| compound | symmetry | case | theory | remark | result | expt. |
|---|---|---|---|---|---|---|
| cubic CdTe | - | Fe-for-Cd substitution, substituted fraction x = 1/16 | CAM-B3LYP | doubtful | computed widest gap near the Fermi level 3.990 eV | undoped CdTe (F-43m): band gap 1.44 eV |
| BaHfN₂ | P4/nmm | Ta-for-Hf substitution, substituted fraction x = 1/8 | RS-DDH | doubtful: the k-mesh, or the interpolation on it, may be too coarse | computed widest gap near the Fermi level 1.545 eV; net spin moment of the cell 0.000 μB; largest spin moment on one atom 0.000 μB | undoped BaHfN2 (P4/nmm): band gap 2.17 eV (polycrystal, optical absorption edge) |
| Sc₃GaO₆ | R-3 | - | HSE | - | computed widest gap near the Fermi level 6.270 eV; computed gap between filled and empty levels 6.270 eV | - |
| Cs₃RhF₆ | R-3 | neutral F vacancy defect, 30 atoms/cell | mBJ | - | computed widest gap near the Fermi level 2.670 eV; computed gap between filled and empty levels 2.670 eV | - |
| Pb₃O₄ | Pbam | Tl-for-Pb substitution (site 1 of 2), 8.33% Tl-doped | HSE | - | computed widest gap near the Fermi level 1.559 eV; computed gap between filled and empty levels 0.000 eV | undoped Pb3O4 (red lead, P42/mbc): band gap 2.14 eV |
| In₄PAsSb₂ | I-42m | - | HSEsol | - | computed widest gap near the Fermi level 0.211 eV; computed gap between filled and empty levels 0.211 eV | - |
| HfZr₂Pt₄Sb₄ | Fmm2 | Rh-for-Pt substitution, substituted fraction x = 1/12 | HSE | - | computed widest gap near the Fermi level 1.263 eV; computed gap between filled and empty levels 0.000 eV | - |
| KFeO₂ | I-42d | Pb-for-Fe substitution, substituted fraction x = 1/8 | evGW@r²SCAN | - | computed widest gap near the Fermi level 2.256 eV; computed gap between filled and empty levels 2.256 eV | - |